Calculated properties

crystal, space group, system, functional, remark, result, observed
ordered W0.5Mo0.5SSe, R3m, at 2 GPa, PBE+D3(BJ), -, change in volume -3.415 %, -
ordered Cd0.5Hg0.5MnS2, P3m1, -, DFT (PBEsol), not the ground state, density 4.962 g/cm³; mean distance to the nearest neighbour 2.435 Å; lattice constant a 4.047 Å; lattice constant c 13.00 Å; mean distance from the Mn site to its 4 nearest neighbours 2.417 Å, -
Zn23Eu6Si, Fm-3m, -, PBE+U, -, largest spin moment on one atom 6.730 μB, -
BaTiO3, Pm-3m, on the lattice of SrTiO3, SevenNet-l3i5 (machine-learned potential), -, lowest optical phonon at the zone centre (negative if imaginary) -42.86 cm⁻¹, -
ordered Ga0.5Al1.5O3, R32, -, DFT (LDA), doubtful: it includes the strain energy of another functional's geometry, energy relative to the R3 order 8.250 meV/atom, -
As2S3, C2/m, -, PBE+D3(BJ), without LO-TO splitting, top optical phonon 339 cm⁻¹, -
ordered Sn0.5Ge0.5S, Pmn21, -, DFT (LDA), -, lowest optical phonon at the zone centre (negative if imaginary) 52.57 cm⁻¹, -
alpha-Sn, -, +3% uniaxial strain along [111], DFT (PBEsol), -, volume 35.2 Å³ per atom, unstrained Sn (Fd-3m): volume 34.19 Å³/atom (diffraction)
zincblende SiC, -, "+1.5% biaxial strain in the (001) plane, other dimensions held", GFN1-xTB (tight binding), -, "hole mass (harmonic mean over directions) 0.891 m_e; energy relative to the unstrained cell 7.252 meV/atom; mean in-plane stress, positive in tension 6.662 GPa", "unstrained SiC (3C, F-43m): hole mass 0.45 m_e"
AsAl2BN4, Cm, -, GW (G0W0@PBE), -, computed smallest direct gap 2.462 eV, -
quaternary Heusler AlCoMnV, -, -, SevenNet-0 (machine-learned potential), -, volume 12.2 Å³ per atom, -
ZnYPO, R-3m, +1.6% biaxial strain in the (10-10) plane, DFT (PBEsol), -, lattice constant a 3.834 Å; lattice constant c 30.47 Å; density 5.104 g/cm³; mean distance to the nearest neighbour 2.303 Å; shortest distance from Y to its first shell of neighbours 2.255 Å; longest distance from Y to its first shell of neighbours 2.304 Å, unstrained ZnYPO (R-3m): a = 3.883 Å
AgYOSe, R3m, -, DFT (PBEsol), doubtful: the gap is so narrow that the bands may be crossed or inverted, computed smallest direct gap 0.296 eV, -
AuBi3, Pm-3m, -, DFT (LDA), -, volume 26.2 Å³ per atom, -
Ga2InN3, C222, -, DFT (r2SCAN), -, energy of formation -0.41 eV per atom, -
SnAs, Fm-3m, on the lattice of SnSb, optB86b-vdW, -, elastic constant C44 21.32 GPa; Poisson's ratio (Hill average) 0.141; longitudinal speed of sound in a polycrystal 3.095 km/s; transverse speed of sound in a polycrystal 2.000 km/s; elastic Debye temperature 212.4 K, -